Computed values

At the DFT (r2SCAN) level, cubic PbRhTiLi [F-43m, #216] (pressurized to 10 GPa) shows a volume per atom of 15.0 A^3/atom.
At the SCAN+rVV10 level, orthorhombic ordered K2Si0.5Ge0.5As2 [I222, #23] shows a volume per atom of 29.6 A^3/atom.
At the DFT (r2SCAN) level, Nb2InC [R-3m] shows an e-ph resistivity at 300 K (I ∥ ab) of 26.55 uOhm cm, a c-axis electron-phonon resistivity at 300 K of 25.82 uOhm cm, an electron-phonon coupling strength λ of 0.489 and an electron mean free path (EMFP) at 300 K of 5.749 nm.
According to PET-OMat-S (machine-learned potential), β1-AlCu3 ((111)-plane biaxial strain: +2%, cell clamped out of plane) (remark: without LO-TO splitting) has a maximum zone-center phonon frequency (no LO-TO splitting) of 280 cm^-1.
When unstrained ZnS (F-43m) is measured, the highest zone-centre phonon is 278 cm⁻¹ (at 16 K, by Raman scattering). At the PET-OMAD-S (machine-learned potential) level, rhombohedral ZnS (zinc monosulfide) [R3m, #160] (ε_biax = +4.5% in the (0001) plane) (remark: without LO-TO splitting) shows a maximum zone-center phonon frequency (no LO-TO splitting) of 323 cm^-1.
At the vdW-DF-C09 level, rhombohedral AuRuF6 [R-3, #148] (remark: not the ground state) shows a magnetization M of 0.37 μB/atom.
According to DFT (PBEsol), CdGaSbSe [R3m] (-2% biaxial strain in the (0001) plane) has a volume per atom of 27.5 A^3/atom.
According to DFT (PBEsol), monoclinic Sn3HfO8 [P2, #3] has an ε_s of 15.0.
According to DFT (r2SCAN), orthorhombic NbZrB4 [Immm, #71] has a density of states within about 0.2 eV of the Fermi energy of 0.254 states/eV per atom, a Drude plasma energy ħω_p averaged over directions of 6.811 eV and a mean ρ_0 × λ over crystal directions of 9.001 10⁻¹⁶ Ω m².
In the lab, PbO2 (P42/mnm) shows a formation enthalpy of -276.65 kJ/mol (298 K). At the DFT (PBEsol) level, PbO2 [Pnnm] shows a formation energy per atom of -0.88 eV/atom.
According to rVV10, rhombohedral InSbGeTe4 [R3m, #160] (ε_biax = +2% in the (0001) plane) has a strain energy of 4.932 meV atom⁻¹ and an average in-plane stress (tensile positive) of 1.210 GPa.
At the DFT (r2SCAN) level, monoclinic ordered Hf0.5Ti0.5Si2C3 [Cm, #8] shows an electron effective mass of 0.36 m₀.
According to r2SCAN+rVV10, monoclinic AlPtF6 [C2/m, #12] has a mass density of 5.818 g cm⁻³, a mean distance to the closest neighbouring atom of 1.832 Å, a lattice parameter along the a axis of 4.975 Å, a lattice parameter c of 4.919 Å, a conventional unit cell angle β of 106.5 degrees and an average distance from the Al site to its 6 nearest neighbors of 1.819 Å.
According to GAM, SrGaSi [P-6m2] has a volume per atom of 24.5 A^3/atom.
According to hybrid DFT (HSE06), cubic SrO2 (strontium dioxide) [Pa-3, #205] has a calculated direct band gap of 5.048 eV.
At the DFT (LDA) level, orthorhombic CdSiPAs [I212121, #24] shows a formation energy per atom of -0.14 eV/atom.